Calculated properties

| Compound | Space group | Case | Functional | Remark | Calculated band gap [eV] | lab value |
|---|---|---|---|---|---|---|
| Mg2LaCdP3 | P63/mmc | on the lattice of Mg2LaZnP3 | optB86b-vdW | doubtful: the gap is so narrow that the bands may be crossed or inverted | 0.06 | - |
| Ti2Sn3S4Se6 | P3m1 | - | LDA | - | 0.00 | - |
| MgYScHfO6 | R3 | -1.2% biaxial strain in the (0001) plane | HSE06 | - | 6.43 | - |
| VMo7 | P4/mmm | - | HISS+SOC | - | 0.00 | - |
| Mg2Au2Ga | C2/m | - | rev-vdW-DF2 | - | 0.00 | - |
| Ba3Cd3SbAs2H3 | R3 | on the lattice of Ba3Mg3SbAs2H3 | HSEsol | - | 1.72 | - |
| TaCoNiCu | Pmmm | - | LDA | - | 0.00 | - |
| HfCuZn4 | P6/mmm | - | MS2 | - | 0.00 | - |
| Au5Sn | C2 | - | r2SCAN | - | 0.00 | Au5Sn (R32): band gap = 0 eV (a metal, no gap) |
| CaZrN2 | R-3m | +0.5% biaxial strain in the (0001) plane | PBEsol | - | 0.39 | - |
| RbCa2TaO5 | Immm | - | HSE06 | - | 4.70 | - |
| KNa2AuSe2 | Pnnm | - | WC | doubtful: it relaxed to a cell whose proportions differ from the given one's by over 8% | 2.10 | - |
| AsNS2F6 | C2/m | at 1 GPa | HSE06+D3(BJ) | - | 3.35 | - |
| CaAgBi | P63mc | - | HSE06 | - | 0.19 | - |
| VTaGe4 | C2/m | at 20 GPa | LDA | - | 0.00 | - |
| SnO2 | Pbca | - | LDA | - | 0.97 | SnO2 (P42/mnm): band gap = 3.6 eV (300 K, optical) |
| Pb3Sn2S3Se2 | R3m | - | LDA | - | 0.30 | - |
| LaTaN2O | Pmc21 | - | HSE06 | - | 2.08 | LaTaN2O (perovskite): optical gap = 2.0 eV (powder, 298 K, diffuse reflectance onset) |
| MgO | P42/mnm | -1% uniaxial strain along [110] | HSE06 | - | 5.02 | unstrained MgO (rocksalt, Fm-3m): band gap = 7.77 eV (300 K) |
| ScRhS | F-43m | - | r2SCAN0 | - | 1.21 | - |
| InGaSTe2 | Cc | -1.5% biaxial strain in the (001) plane, other dimensions held | HSE06 | - | 2.12 | - |
| BaMgS2O8 | R-3 | +2.4% biaxial strain in the (10-10) plane, other dimensions held | HSE06 | - | 7.84 | - |
| CdGePAs | R3m | - | PBEsol | - | 0.00 | - |
| ZnGeS3 | R-3 | - | HSE06 | - | 1.93 | - |